compound & symmetry & method & result & experiment \\
\hline
sodium yttrium bismuth selenide (Na$_{2}$YBiSe$_{4}$) & #10 & MACE-MPA-0 (machine-learned potential) & isotropic shear modulus μ (Hill approximation) 21.35 GPa; modulus of elasticity (Hill average) 53.48 GPa; isotropic Poisson ratio (VRH) 0.253; polycrystalline longitudinal sound velocity 3.561 km/s; isotropic aggregate V$_{S}$ 2.049 km/s; Debye temperature Θ$_{D}$ from the average sound velocity 226.0 K & - \\
Rh-Cu-Ni-Al compound Rh$_{6}$CuNiAl$_{4}$ & #139 & MACE-MPA-0 (machine-learned potential) & isotropic shear modulus μ (Hill approximation) 91.36 GPa; modulus of elasticity (Hill average) 236.9 GPa; ω$_{max}$(Γ) of the simulation cell 332.1 cm^-1; isotropic Poisson ratio (VRH) 0.296; polycrystalline longitudinal sound velocity 5.991 km/s; isotropic aggregate V$_{S}$ 3.223 km/s & - \\
zircon-type yttrium orthovanadate & - & PET-OMAD-S (machine-learned potential) & isotropic shear modulus μ (Hill approximation) 49.55 GPa; modulus of elasticity (Hill average) 132.3 GPa; C11 238.7 GPa; C12 49.84 GPa; C13 83.84 GPa; C33 306.4 GPa & Young's modulus = 133 GPa, C11 = 244.5 GPa (zircon, 300 K, ultrasonic), C12 = 48.9 GPa, C13 = 81.2 GPa, C33 = 313.7 GPa (zircon, 300 K, ultrasonic) \\
YPd6Ga & P4/mmm & MACE-MPA-0 (machine-learned potential) & isotropic shear modulus μ (Hill approximation) 45.75 GPa; modulus of elasticity (Hill average) 123.1 GPa; C11 176.6 GPa; C12 108.4 GPa; C13 113.7 GPa; C33 166.8 GPa & - \\
ordered Zn$_{2}$Sn$_{0.5}$Si$_{0.5}$O$_{4}$ & #216 & PET-OMAD-S (machine-learned potential) & isotropic shear modulus μ (Hill approximation) 41.74 GPa; modulus of elasticity (Hill average) 115.7 GPa; C11 208.2 GPa; C12 149.1 GPa; C44 52.61 GPa; isotropic Poisson ratio (VRH) 0.386 & - \\
Sc2YN3 & P-3m1 & PET-OMAD-S (machine-learned potential) & isotropic shear modulus μ (Hill approximation) 146.2 GPa; modulus of elasticity (Hill average) 347.9 GPa; C11 379.1 GPa; C12 94.59 GPa; C13 86.62 GPa; C33 388.7 GPa & - \\
indium gallium aluminum phosphide (In$_{2}$GaAl$_{3}$P$_{6}$) & #156 & PET-OMat-S (machine-learned potential) & isotropic shear modulus μ (Hill approximation) 39.88 GPa; modulus of elasticity (Hill average) 100.9 GPa; C11 126.8 GPa; C12 48.95 GPa; C13 35.62 GPa; C33 151.9 GPa & - \\
Pd-Cu compound PdCu$_{4}$ & #87 & MEAM (force field) & isotropic shear modulus μ (Hill approximation) 50.50 GPa; modulus of elasticity (Hill average) 136.7 GPa; C11 209.1 GPa; C12 118.4 GPa; C13 138.8 GPa; C33 193.7 GPa & - \\